DFT results

Calculations on CdZnSe2 (space group P3m1) with PBE+D3(BJ) yield a me* of 0.07 mₑ.
Calculations on ordered W₀.₅Mo₀.₅O₂ (space group Cm, no. 8) with r²SCAN yield a reciprocal of the direction-averaged inverse hole effective mass of 0.488 mₑ.
With PET-MAD-S 1.6 (machine-learned potential), we obtain for hcp Os a volume per atom of 14.1 Å3/atom. When Os (P63/mmc) is measured, the volume is 13.98 Å³/atom (diffraction).
With PBEsol, we obtain for CdZnSSe (space group P3m1) (-2.4% uniaxial strain along [0001]) a strain energy of 4.069 meV per atom and a uniaxial stress (tension positive) of -2.181 GPa.